DFT results

Compound  Symmetry  lab value  Method  Result
hexagonal Laves phase HfAl₂  -  a = 5.244 Å (MgZn2 type (C14))  HSEsol  lattice constant a 5.213 Å; c 8.615 Å
NiWO4  P2/c  a = 4.599, c = 4.907 Å (monoclinic wolframite, diffraction, on the paper's own axes)  BLYP  lattice constant a 4.667 Å; length of lattice vector b 5.785 Å; c 5.008 Å; lattice parameter β 90.18 deg
KNbO3  Pm-3m  a = 4.007 Å (cubic perovskite)  vdW-DF2  lattice constant a 4.077 Å
CsGeI3  R3m  a = 8.358, c = 10.61 Å (293 K, diffraction)  vdW-DF-cx  lattice constant a 8.290 Å; c 10.345 Å
B20 osmium monosilicide  -  a = 4.728 Å (powder)  HSE06+D3  lattice constant a 4.683 Å
Si2 Th3  P4/mbm  a = 7.835, c = 4.154 Å (tetragonal)  r²SCAN+rVV10  lattice constant a 7.831 Å; c 4.150 Å
HgF  I4/mmm  a = 3.66, c = 10.9 Å (calomel type (D3_1))  RPBE  lattice constant a 4.328 Å; c 10.875 Å
cadmium(II) oxide  Fm3̄m  a = 4.69 Å  RPBE  lattice constant a 4.824 Å
rock-salt yttrium antimonide  Fm3̄m  a = 6.165 Å (diffraction)  HSE06+D3  lattice constant a 6.084 Å
TiBr2  P-3m1  a = 3.629, c = 6.492 Å (CdI2 type)  r²SCAN+D4  lattice constant a 3.808 Å; c 6.361 Å
chalcopyrite AgFeSe₂  -  -  r²SCAN  lattice constant a 5.914 Å; c 10.972 Å
cubic Laves phase lanthanum dialuminide  -  a = 8.18 Å (C15 (Cu2Mg type), diffraction)  SCAN  lattice constant a 8.112 Å
lutetium nickel borocarbide  I4/mmm  a = 3.464, c = 10.631 Å (diffraction)  PBE0  lattice constant a 3.471 Å; c 10.333 Å
zirconium(IV) chloride  P2/c  a = 6.361, b = 7.407, c = 6.256 Å (X-ray diffraction, on the paper's own axes)  HSE06+D3  lattice constant a 6.281 Å; length of lattice vector b 7.316 Å; c 6.183 Å; lattice parameter β 109.04 deg
osmium  P6₃/mmc  a = 2.73, c = 4.32 Å (hexagonal)  LAK  lattice constant a 2.757 Å; c 4.337 Å
Cd6 Yb1  I23  a = 15.638 Å (diffraction)  HSE06+D3  lattice constant a 15.394 Å
rhodium silicide  P2₁/c  a = 4.588, b = 4.568, c = 5.535 Å (on the paper's own axes)  r²SCAN+D3  lattice constant a 4.548 Å; length of lattice vector b 4.561 Å; c 5.532 Å; lattice parameter β 115.56 deg
β-germanium(IV) nitride  P6₃/m  a = 8.032, c = 3.078 Å (β)  vdW-DF-cx  lattice constant a 8.066 Å; c 3.090 Å
rock-salt thulium arsenide  -  a = 5.719 Å (NaCl structure)  r²SCAN0  lattice constant a 5.713 Å
neodymium sesquitelluride  Pnma  a = 12.186, b = 4.387, c = 11.869 Å (153 K, diffraction, on the paper's own axes)  BLYP  lattice constant a 12.562 Å; length of lattice vector b 4.521 Å; c 12.471 Å
boron nitride  F4̄3m  a = 3.615 Å (zincblende, 298 K)  rVV10  lattice constant a 3.639 Å
antimony telluroiodide  C2/m  a = 13.698, b = 4.229, c = 9.191 Å (monoclinic, single crystal, single-crystal XRD, on the paper's own axes)  rev-vdW-DF2  lattice constant a 13.794 Å; length of lattice vector b 4.253 Å; c 9.267 Å; lattice parameter β 128.48 deg
orthorhombic perovskite samarium orthoferrite  -  a = 5.592, b = 7.708, c = 5.399 Å (296 K, diffraction, on the paper's own axes)  GGA-PBE  lattice constant a 5.697 Å; length of lattice vector b 7.727 Å; c 5.388 Å
vanadium aluminum carbide MAX phase  -  a = 2.914, c = 13.141 Å (polycrystal, powder X-ray diffraction)  GGA-PBE  lattice constant a 2.906 Å; c 13.132 Å
tetravanadium heptoxide  P1̄  a = 5.504 Å (four-circle X-ray diffraction, on the paper's own axes)  r²SCAN  lattice constant a 5.544 Å; length of lattice vector b 6.768 Å; c 6.973 Å; lattice parameter β 70.28 deg; unit-cell parameter γ 75.16 deg
dicalcium germanide  Pnma  a = 7.734, b = 4.834, c = 9.069 Å (diffraction, on the paper's own axes)  HSE  lattice constant a 7.679 Å; length of lattice vector b 4.846 Å; c 9.064 Å
powellite (calcium molybdate)  -  a = 5.226, c = 11.43 Å (scheelite, 298 K, X-ray diffraction)  r²SCAN+D4  lattice constant a 5.208 Å; c 11.332 Å
dhcp lanthanum  -  a = 3.772 Å (double hexagonal close-packed (alpha))  rev-vdW-DF2  lattice constant a 3.702 Å; c 11.847 Å
tetragonal BaO2  I4/mmm  a = 5.384 Å (CaC2 type, larger face-centred tetragonal cell)  r²SCAN+rVV10  lattice constant a 3.791 Å; c 6.812 Å
Cs5 P5 Se12  P4̄  a = 13.968, c = 7.546 Å (292 K, diffraction)  r²SCAN  lattice constant a 14.197 Å; c 7.638 Å
layered perovskite lanthanum dititanate  P2₁  a = 7.81, b = 5.55, c = 13.02 Å (X-ray diffraction, on the paper's own axes)  GGA-PBEsol  lattice constant a 7.740 Å; length of lattice vector b 5.513 Å; c 13.009 Å
Bi7O5F11  C2  a = 13.524, b = 5.529, c = 9.189 Å (293 K, powder X-ray diffraction, on the paper's own axes)  vdW-DF2  lattice constant a 13.785 Å; length of lattice vector b 5.733 Å; c 9.471 Å; lattice parameter β 96.27 deg